Calculated properties

CuGaGe24P5ScSi32 (P1), nonmagnetic calculation; DFT-r2SCAN; average volume per atom 21.1 Å³ per atom
LaSbSe4Sr (Pnma); r2SCAN+rVV10; average volume per atom 28.1 Å³ per atom
AlW3 (P4/nmm); DFT-r2SCAN; average volume per atom 15.6 Å³ per atom
Ag2HgPd3Y (Cmmm); DFT-r2SCAN; average volume per atom 17.7 Å³ per atom
barium orthotitanate (Pnma); DFT-r2SCAN; average volume per atom 15.4 Å³ per atom [expt.: Ba2TiO4 (P21/c): volume = 17.61 Å³/atom (diffraction)]
Ag2Hg2S2Se3Si (Cc); DFT-r2SCAN; average volume per atom 25.1 Å³ per atom
Mg2O8Ti3 (P63mc); DFT-r2SCAN; average volume per atom 10.9 Å³ per atom
LaSiO2N (C2/c); DFT-r2SCAN; average volume per atom 14.8 Å³ per atom [expt.: LaSiO2N (P63/mcm): volume = 14.73 Å³/atom (diffraction)]
TlSc5S6 (P-3m1); DFT-r2SCAN; average volume per atom 19.9 Å³ per atom
BiNb2Zr (P4/nmm); DFT-r2SCAN; average volume per atom 22.9 Å³ per atom
Ga15NiO40ScSn7 (Pm); r2SCANh; average volume per atom 11.7 Å³ per atom
AgBrGeH3I2P (Cc); DFT-HSE06; average volume per atom 28.5 Å³ per atom
F12MgTa2 (I41/amd); DFT-r2SCAN; average volume per atom 16.6 Å³ per atom
As3Ba8K4O4Sb (Pmm2); r2SCAN+rVV10; average volume per atom 29.1 Å³ per atom
Ta27C26O (Fm-3m), no spin; DFT-r2SCAN; average volume per atom 11.1 Å³ per atom
CuZn2ScO4 (P-3m1); DFT-r2SCAN; average volume per atom 12.2 Å³ per atom
AlCLi (P4/nmm), nonmagnetic calculation; DFT-r2SCAN; average volume per atom 10.9 Å³ per atom
HfPb2S4 (Pbam); r2SCAN+rVV10; average volume per atom 24.5 Å³ per atom
Bi2O6Te (P321); DFT-r2SCAN; average volume per atom 15.0 Å³ per atom
dysprosium tungstate (R-3c); DFT-r2SCAN; average volume per atom 21.9 Å³ per atom [expt.: Dy2W3O12 (C2/c): volume = 13.48 Å³/atom (diffraction)]
Ga2O7Si2 (P21/c); r2SCANh; average volume per atom 10.7 Å³ per atom
ordered TlCd1.5Zn0.5O5B (Pbam); DFT-r2SCAN; average volume per atom 12.3 Å³ per atom
BaIn6Zn (P4/mmm); DFT-r2SCAN; average volume per atom 27.7 Å³ per atom
AlB2Fe2 MAB phase; DFT-r2SCAN; average volume per atom 9.1 Å³ per atom [expt.: volume = 9.28 Å³/atom (diffraction)]
Bi2Ga3La3O12 (I41/acd); DFT-r2SCAN; average volume per atom 14.7 Å³ per atom
vanadia (Cm); r2SCAN+U+rVV10; average volume per atom 11.2 Å³ per atom [expt.: V2O5 (Pmmn): volume = 12.91 Å³/atom (diffraction)]
Cu2InO4Sc (P2/m); DFT-HSE06; average volume per atom 13.3 Å³ per atom
Ag2PdCl4 (Pbca); r2SCAN+rVV10; average volume per atom 22.4 Å³ per atom [expt.: Ag2PdCl4 (Cmce): volume = 23.43 Å³/atom (diffraction)]
NiO7P2Ra (P21/c); r2SCAN+U; average volume per atom 13.9 Å³ per atom
AlCuS3Zn (C2221); DFT-r2SCAN; average volume per atom 18.9 Å³ per atom
BeO6V2 (P43212); r2SCAN+U; average volume per atom 17.2 Å³ per atom
GeIrSe (P21/c); DFT-r2SCAN; average volume per atom 18.0 Å³ per atom